{"compound": "P2PbSi", "space_group": "P3m1", "method": "PBE0@PBE", "calculated lowest direct band-gap energy E_dir [eV]": 2.192}
{"compound": "tetragonal perovskite lead titanium oxide", "system": "at 4 GPa", "method": "LDA", "calculated lowest direct band-gap energy E_dir [eV]": 1.691}
{"compound": "3C-SiC", "space_group": "F-43m", "system": "+2.4% shear strain between [001] and [110]", "method": "GW (G0W0 from PBE)", "calculated lowest direct band-gap energy E_dir [eV]": 5.425, "experiment": "unstrained SiC (3C, F-43m): smallest direct gap = 6.0 eV (298 K)"}
{"compound": "cadmium dichloride (CdCl2)", "space_group": "P-3m1", "method": "LDA", "calculated lowest direct band-gap energy E_dir [eV]": 3.585, "experiment": "CdCl2 (R-3m): band gap = 6.4 eV (single crystal, near-normal-incidence reflectance)"}
{"compound": "AlAsInSb", "space_group": "Pmm2", "system": "+1.2% biaxial strain in the (001) plane", "method": "SCAN", "calculated lowest direct band-gap energy E_dir [eV]": 0.227}
{"compound": "Cd2SnO4", "space_group": "Fd-3m", "method": "HSE06", "calculated lowest direct band-gap energy E_dir [eV]": 1.622}
{"compound": "rubidium tantalate (RbTaO3)", "space_group": "Amm2", "method": "GW (G0W0 from LDA)", "calculated lowest direct band-gap energy E_dir [eV]": 4.731}
{"compound": "beta-quartz silicon(IV) oxide", "method": "r²SCAN+D4", "calculated lowest direct band-gap energy E_dir [eV]": 6.491, "experiment": "SiO2 (P42/mnm): optical gap = 8.75 eV (single crystal, 290 K, optical absorption threshold)"}
{"compound": "ScAlN2", "space_group": "R-3m", "method": "HSE06", "calculated lowest direct band-gap energy E_dir [eV]": 3.956}
{"compound": "AlInN2", "space_group": "P3m1", "system": "+3% uniaxial strain along [0001]", "method": "HSE06", "calculated lowest direct band-gap energy E_dir [eV]": 1.470, "experiment": "Al0.5In0.5N (alloy, wurtzite, P63mc): optical gap = 2.56 eV (film, sputtered on sapphire, degenerate n-type 10^20-10^21 cm-3, Burstein-Moss shifted)"}
{"compound": "matlockite-type BaFI", "space_group": "P4/nmm", "system": "+1.6% uniaxial strain along [100], other dimensions held", "method": "HSE06@PBE", "calculated lowest direct band-gap energy E_dir [eV]": 4.852}
{"compound": "BST 50/50 (BaSrTi2O6)", "space_group": "P4/mmm", "system": "+2.4% biaxial strain in the (100) plane, other dimensions held", "method": "PBEsol", "calculated lowest direct band-gap energy E_dir [eV]": 1.898, "experiment": "BaSrTi2O6 (alloy, Pm-3m): smallest direct gap = 3.96 eV (film, optical transmittance)"}